Computed values

Crystal	Space group	Case	measured	Functional	Volume [Å³/atom]
LaRh4B4	P42/n	-	-	DFT-PBE	12.9
PbSc3C	Pm-3m	-	-	DFT-PBE	19.0
AlIr3Ca2	R-3m	-	-	DFT-r2SCAN	17.8
Cr3F7	P-1	-	-	r2SCAN+U	12.9
BeRe2Er2Si3	Cmcm	-	-	DFT-r2SCAN	16.3
rock-salt CsH	Fm-3m	-	volume 32.40 Å³/atom (diffraction)	DFT-PBE	33.3
FeMnSr2O5	I4mm	-	-	DFT-r2SCAN	13.0
NiRb3O2	P42/mnm	-	-	DFT-r2SCAN	24.0
PdMnCs2Cl6	P4/mmm	-	-	r2SCAN+U+rVV10	25.5
SnCaLi2	Fm-3m	-	-	DFT-HSE06	20.7
mikasaite (Fe2S3O12)	-	-	volume 12.75 Å³/atom (diffraction)	r2SCAN+U	12.9
PtOs3Hf2Sc2	P4/mmm	-	-	DFT-r2SCAN	17.0
NaCd2InS4	Cm	-	-	r2SCAN+rVV10	25.6
anti-K2NiF4-type Sr4Sb2O	-	-	-	r2SCAN+rVV10	30.2
Ag11MnO2	P2/m	-	-	DFT-r2SCAN	15.9
L12 Pd3Ti	Pm-3m	-	volume 13.94 Å³/atom (diffraction)	DFT-r2SCAN	14.8
BiCaLi	Pnma	-	-	r2SCAN+rVV10	25.6
Mg2EuSb2	P-3m1	-	volume 29.49 Å³/atom (diffraction)	DFT-PBE	29.7
defect chalcopyrite CdGa2Te4	I-4	-	volume 31.32 Å³/atom (diffraction)	DFT-r2SCAN	32.9
Ra2SbSe	I41/amd	-	-	DFT-r2SCAN	46.6
GaFeMnSe4	I-4	-	-	DFT-r2SCAN	24.7
NaCrTe2	Fd-3m	-	-	DFT-r2SCAN	25.9
FeBe3	P63/mmc	no spin	-	DFT-r2SCAN	8.2
BaGe2	C2	-	BaGe2 (I41/amd): volume 27.93 Å³/atom (diffraction)	DFT-r2SCAN	31.0